Crystal; Space group; Case; lab value; Method; Remark; Result
B2 MgAg; Pm-3m; +3% biaxial strain in the (001) plane, other dimensions held; -; EAM (force field); -; minimum optical phonon frequency ω_min at the Γ point (imaginary modes negative) 203.7 cm-1
hexagonal close-packed Nb; -; -; -; LDA; -; minimum optical phonon frequency ω_min at the Γ point (imaginary modes negative) -72.24 cm-1
chalcopyrite AgGaSe2; -; -; -; PBE; -; minimum optical phonon frequency ω_min at the Γ point (imaginary modes negative) 27.03 cm-1
rock-salt NaBr; -; +3% uniaxial strain along [001], other dimensions held; -; SevenNet-0 (machine-learned potential); -; minimum optical phonon frequency ω_min at the Γ point (imaginary modes negative) 87.82 cm-1
NbS2; P-3m1; -; -; GFN1-xTB (tight binding); -; minimum optical phonon frequency ω_min at the Γ point (imaginary modes negative) 137.2 cm-1
KCaF3; Pm-3m; -; -; LDA; -; minimum optical phonon frequency ω_min at the Γ point (imaginary modes negative) -65.77 cm-1
CuPt-ordered In0.5Ga0.5As; -; +2.4% biaxial strain in the (0001) plane, other dimensions held; -; PET-OMat-S (machine-learned potential); -; minimum optical phonon frequency ω_min at the Γ point (imaginary modes negative) 46.72 cm-1
anatase-type SnO2; I4_1/amd; -; SnO2 (P42/mnm): electronic permittivity 4.05 (average over crystal directions); PBEsol; -; "minimum optical phonon frequency ω_min at the Γ point (imaginary modes negative) 144.3 cm-1; average ε∞ 4.183"
ordered GeTe0.5Se0.5; Pmc2_1; +2.4% biaxial strain in the (001) plane, other dimensions held; -; rVV10; -; minimum optical phonon frequency ω_min at the Γ point (imaginary modes negative) 17.04 cm-1
Hf3ZrO8; P-42m; -3% uniaxial strain along [001]; -; PBEsol; -; "minimum optical phonon frequency ω_min at the Γ point (imaginary modes negative) 37.03 cm-1; average ε∞ 5.356; long-wavelength refractive index n∞ averaged over polarisation directions 2.314; Δn (ne − no) -0.121"
Li7Au2N3; R-3m; -; -; MACE-MPA-0+D3(BJ) (machine-learned potential); -; minimum optical phonon frequency ω_min at the Γ point (imaginary modes negative) -212.9 cm-1
wurtzite BP; P6_3mc; at 7.5 GPa; -; PET-MAD-S 1.6 (machine-learned potential); -; minimum optical phonon frequency ω_min at the Γ point (imaginary modes negative) 227.2 cm-1
Al2TaSbO8; Cm; -; -; PBEsol; -; minimum optical phonon frequency ω_min at the Γ point (imaginary modes negative) 101.6 cm-1
CaGa2ZrO6; R32; -; -; MACE-MPA-0 (machine-learned potential); -; minimum optical phonon frequency ω_min at the Γ point (imaginary modes negative) -245.3 cm-1
tetragonal NaBH4; P4_2/nmc; started as P-421c; NaBH4 (Fm-3m): refractive index 1.542 (at 589 nm, 298 K); PBEsol; -; "minimum optical phonon frequency ω_min at the Γ point (imaginary modes negative) 106.0 cm-1; average ε∞ 2.665; long-wavelength refractive index n∞ averaged over polarisation directions 1.633; Δn (ne − no) -0.025"
ordered GaP0.5As0.5; P3m1; -; -; r2SCAN+D4; -; minimum optical phonon frequency ω_min at the Γ point (imaginary modes negative) 55.17 cm-1
TaWCN; P3m1; -; -; SevenNet-0 (machine-learned potential); -; minimum optical phonon frequency ω_min at the Γ point (imaginary modes negative) 38.35 cm-1
LiBSiS4; I-4; -; -; PBEsol; -; minimum optical phonon frequency ω_min at the Γ point (imaginary modes negative) 123.3 cm-1
In2Ga2SeTe3; Fmm2; +2.4% biaxial strain in the (001) plane, other dimensions held; -; PET-OMAD-S (machine-learned potential); -; minimum optical phonon frequency ω_min at the Γ point (imaginary modes negative) -28.44 cm-1
In2GaAs3; I-4m2; +2.4% biaxial strain in the (001) plane; -; PET-OMat-S (machine-learned potential); -; minimum optical phonon frequency ω_min at the Γ point (imaginary modes negative) 51.86 cm-1
InAl2N3; Immm; -; -; PBEsol; doubtful; minimum optical phonon frequency ω_min at the Γ point (imaginary modes negative) 92.48 cm-1
Ti7Nb; Im-3m; -; -; PBE; -; minimum optical phonon frequency ω_min at the Γ point (imaginary modes negative) -136.4 cm-1
3R-CaSi2; -; +2.4% biaxial strain in the (0001) plane, other dimensions held; -; PBEsol; -; minimum optical phonon frequency ω_min at the Γ point (imaginary modes negative) 160.1 cm-1
GaAl2Sb3; P3m1; +2.4% biaxial strain in the (10-10) plane; -; PBEsol; -; minimum optical phonon frequency ω_min at the Γ point (imaginary modes negative) 43.23 cm-1